DFT results

crystal	symmetry	case	functional	remark	result	observed
hexagonal NbN	P63mc	-	DFT-PBE	-	cell volume per atom 13.2 Å^3/atom	NbN (Fm-3m): volume = 10.52 Å³/atom (diffraction)
hexagonal LaCrGe3	P63/mmc	-1.5% biaxial strain parallel to (11-20)	DFT-PBE	-	relative change in the (11-20) interplanar spacing 0.786 %	-
trigonal HfPtS2Se2	P-3m1	-	rev-vdW-DF2	-	heat of formation -0.94 eV atom⁻¹	-
orthorhombic BaSrTi2O6	Amm2	+1.2% shear, axes [010] and [001]	rigid-ion Morse (force field)	doubtful	strain energy 0.298 meV atom⁻¹; shearing stress (τ) 0.646 GPa	-